DFT results

TiAsO4F (C2/m); vdW-DF2; calculated direct band gap 3.095 eV
ordered Sn0.5Ge0.5S0.5Se1.5 (P3m1), (0001)-plane biaxial strain: +2.4%, cell clamped out of plane; LDA (remark: doubtful: the gap is so narrow that the bands may be crossed or inverted); calculated band gap 0.0 eV
Ca3Ga4Si2 (calcium gallium silicide) (C2/m), -2% [100] uniaxial strain; PBEsol; cell volume per atom 21 A^3/atom
ordered Ga0.2Al0.8P0.4As0.6 (R3m); HSE06; lattice parameter a 3.953 angstrom; unit cell dimension c 48.42 angstrom; volumetric mass density 3.531 g cm⁻³; avg. NN distance rNN 2.406 angstrom; shortest P–X distance (X in the first shell) 2.370 angstrom; maximum distance from P to its first-shell neighbors 2.401 angstrom
Pb2Ga2O5 (Immm); PBEsol (remark: doubtful); directionally averaged hole effective mass (harmonic mean) 1.840 m0
PuGe2 (plutonium germanide) (C2/c); r2SCAN; cell volume per atom 22 A^3/atom; vs experiment: PuGe2 (I41/amd): volume 19.36 Å³/atom (diffraction)
NbCu8 intermetallic (I4/mmm); PET-OMat-S (machine-learned potential); cell volume per atom 13 A^3/atom
Pb2RuTaO6 (lead ruthenium tantalum oxide) (P4/mmm), ε_biax = +2% in the (110) plane; PET-OMat-S (machine-learned potential); energy difference ΔE with respect to the unstrained lattice 7.880 meV/atom; mean in-plane stress σ∥ (positive = tensile) 4.708 GPa
Mn6CN2 (P-31m), at 10 GPa; PBEsol+DMFT; highest long-lived on-site d-electron moment in the paramagnetic (PM) phase 1.239 Bohr magnetons; largest instantaneous d-shell moment m_inst 2.323 Bohr magnetons; quasiparticle mass renormalization 2.743
TiW2Al5 intermetallic (P4/mmm), +0.5% [110] uniaxial strain; MACE-MPA-0 (machine-learned potential); energy difference ΔE with respect to the unstrained lattice 0.293 meV/atom; uniaxial normal stress (compression negative) 1.249 GPa
Pb3Nb2TiO9 (P-3m1); GAM; cell volume per atom 14 A^3/atom
Ga4Al3N2As5 (R3m); PBEsol; enthalpy of formation -0.3 eV per atom
Rh5Fe (P4/mmm), at 15 GPa; PBEsol (remark: not the ground state); lattice parameter a 2.620 angstrom; unit cell dimension c 10.91 angstrom; volumetric mass density 12.64 g cm⁻³; avg. NN distance rNN 2.567 angstrom; shortest Fe–X distance (X in the first shell) 2.514 angstrom; maximum distance from Fe to its first-shell neighbors 2.620 angstrom
diplatinum silicide (Fm-3m); PET-OMat-S (machine-learned potential); lowest Γ-point phonon frequency excluding acoustic modes (imaginary reported as negative) 155.7 cm-1
Nb3Ru5Ir4 intermetallic (Pmmm), fixed Nb3Ru5Co4 cell; PBEsol; DOS within ~0.4 eV of EF 0.711 states/eV per atom; isotropic shear modulus μ (Hill approximation) 228.3 GPa; E_VRH 591.4 GPa; Hill-averaged Poisson ratio 0.295; speed of sound (longitudinal, polycrystalline) 6.924 km s⁻¹; speed of sound (shear waves, polycrystal) 3.733 km s⁻¹
Ti10ON (P-1), -1% [001] uniaxial strain; HSE06; cell volume per atom 15 A^3/atom
SrMgAg2In2 intermetallic (P-3m1), (0001)-plane biaxial strain: +1%, cell clamped out of plane; PET-OMat-S (machine-learned potential); energy difference ΔE with respect to the unstrained lattice 2.009 meV/atom; mean in-plane stress σ∥ (positive = tensile) 1.230 GPa
Mn7Os intermetallic (I4/mmm); SevenNet-0 (machine-learned potential); enthalpy of formation 0.0 eV per atom
tin (C2/m); PBEsol; cell volume per atom 37 A^3/atom; vs experiment: Sn (I41/amd): volume 27.05 Å³/atom (diffraction)
chalcopyrite silver aluminum sulfide; r2SCAN; enthalpy of formation -0.9 eV per atom
VCuGa2 intermetallic (P4/mmm); PBEsol+DMFT; highest long-lived on-site d-electron moment in the paramagnetic (PM) phase 0.279 Bohr magnetons; largest instantaneous d-shell moment m_inst 1.905 Bohr magnetons; quasiparticle mass renormalization 1.295
Ti2NbSiGe5 (C2); HSE03; DOS within ~0.2 eV of EF 0.277 states/eV per atom
ordered W3Te0.5S1.5 (Amm2); mBEEF; DOS within ~0.2 eV of EF 0.685 states/eV per atom
Pb4GeS2Se3 (R-3m); HSE12s+SOC; cell volume per atom 26 A^3/atom
silver thioarsenate (Pmn21); HSE06; calculated band gap 1.7 eV
Co5WSi4 (cobalt tungsten silicide) (P4/mmm); TM; DOS within ~0.2 eV of EF 0.378 states/eV per atom; spin polarization around the Fermi energy 32.07 %; max. atomic spin moment ms 0.834 Bohr magnetons
SrPdSb3 (I4mm); HSE06; DOS within ~0.2 eV of EF 0.326 states/eV per atom
Sr2Zr3O8 (strontium zirconium oxide) (C2/m), at 8 GPa; r2SCAN+D3(BJ)-ATM; cell volume per atom 14 A^3/atom
MgCoIrSn intermetallic (F-43m); vdW-DF-cx; DOS within ~0.2 eV of EF 0.531 states/eV per atom; mean magnitude of the group velocity on the Fermi surface 3.413 10⁵ m/s; spin polarization around the Fermi energy 28.84 %; max. atomic spin moment ms 0.238 Bohr magnetons
La3YAu4Pb4 (C2/m), on the lattice of La3YAu4Ge4; PBEsol; DOS within ~0.4 eV of EF 0.527 states/eV per atom
hcp copper; BLYP; DOS within ~0.2 eV of EF 0.331 states/eV per atom; mean magnitude of the group velocity on the Fermi surface 10.30 10⁵ m/s
ordered K0.5Rb0.5CdIrCl6 (C2), -1% [100] uniaxial strain; r2SCAN; average electron effective mass 3.94 m0